Computed values

Compound  Space group  System  Functional  Atomic volume [Å3/atom]  experimental value
Pb5SnS4Se2  P-3m1  -1.2% (11-20) biaxial strain  r²SCAN  26.8  -
Ni-Au-Sn compound NiAuSn  I4/mmm  -1.5% uniaxial strain parallel to [100]  r²SCAN  17.2  -
hafnium monosulfide  I41md  -3% (001) biaxial strain  HISS  16.3  -
zirconium antimonide Zr3Sb2  R-3m  -  OFR2  24.5  -
SrPdF6  Fm-3m  -  HSE12s  19.6  -
ferroelectric lithium niobate  R3c  -  GGA-PBEsol  10.5  volume 10.62 Å³/atom (300 K, diffraction)
Cs2BiSbN2  Cm  -  PET-OMAD-S (machine-learned potential)  36.7  -
ordered InAs0.4Sb0.6  Imm2  -4.5% (001) biaxial strain  HSE  30.8  -
PbHg2ZnS4  I-42m  -  optB88-vdW  26.2  -
ordered InP0.5Sb0.5  C2/m  -  HSE12s  24.1  -
germanium tetrachloride  I-42m  -  SevenNet-l3i5+D3(BJ) (machine-learned potential)  29.6  GeCl4 (P21/c): volume 29.76 Å³/atom (193 K, diffraction)
Mo-Ru-Cu compound Mo2RuCu  Cmmm  -  r²SCAN  14.1  -